crystal	symmetry	system	functional	remark	mean atomic volume [Å^3/atom]	experimental value
wurtzite CdSe	P63mc	on the r2SCAN+rVV10 structure	AFQMC	in a supercell of 12 atoms, carried to the infinite crystal by the RPA	28	volume 28.05 Å³/atom (diffraction)
cerussite (PbCO3)	Pnma	-	BEEF-vdW	-	14	volume 13.50 Å³/atom (diffraction)
tetragonal Heusler Rh2FeSn	-	-	PBE0	-	15	-
CdP4	P21/c	-	B3LYP	-	22	volume 20.67 Å³/atom (diffraction)
chalcopyrite CuFeS2	-	-	vdW-DF3-opt2	-	17	volume 18.22 Å³/atom (diffraction)
CeIn3	Pm-3m	-	vdW-DF-cx	-	25	volume 25.80 Å³/atom (diffraction)
CuAl2-type Zr2Ni	-	-	hybrid DFT (HSE06)	-	18	volume 18.32 Å³/atom (diffraction)
CsCl-type TmAu	-	-	DFT-PBE	-	22	volume 21.73 Å³/atom (diffraction)
TlBiS2	R-3m	-	revPBE+D3	-	26	volume 26.59 Å³/atom (295 K, diffraction)
α-CuN3	-	-	vdW-DF3-opt2	-	12	-
spinel HgCr2S4	-	-	DFT-PBEsol	-	19	-
NaB15	Imma	-	DFT-PBEsol	-	8	volume 7.92 Å³/atom (diffraction)